Calculated properties

According to HSE06@PBE, AlPS4 [P-42c] (+3% biaxial strain in the (001) plane, other dimensions held) has a calculated smallest direct gap of 3.976 eV.

According to DFT-PBE, an atomically thin sheet of zirconium tin sulfide ZrSnS₄ (+2% in-plane uniaxial strain perpendicular to the shortest lattice vector) has a lowest optical phonon at the zone centre (negative if imaginary) of 25.63 cm⁻¹.

At the DFT (LDA) level, the barium nickel phosphide BaNi₂P₂ [I4/mmm] (biaxially strained by +1% in the (001) plane) shows a density of states within about 0.2 eV of the Fermi level of 0.731 states/eV per atom.

At the DFT-r2SCAN level, the sodium platinum carbide Na₂PtC₂ [P-3m1] shows a volume of 18 Å³ per atom.

At the DFT-PBE level, intermetallic NdNi₃Sn₉ [R32] shows a volume of 24 Å³ per atom.

According to HSE06@PBE, GaAl3O6 [R-3] (R-3 order with 12% unlike pairs) has a calculated band gap of 6.7 eV. In experiments on GaAl3O6 (alloy, R-3c), the band gap is 7.88 eV (film, XPS energy-loss onset).

At the PET-OMAD-S (machine-learned potential) level, intermetallic AgInGa₂ [C2/m] shows a volume of 19 Å³ per atom.

At the DFT-PBEsol level, GdBi₂O₄I [P4/mmm] (at 4 GPa) shows a largest spin moment on one atom of 6.774 μB.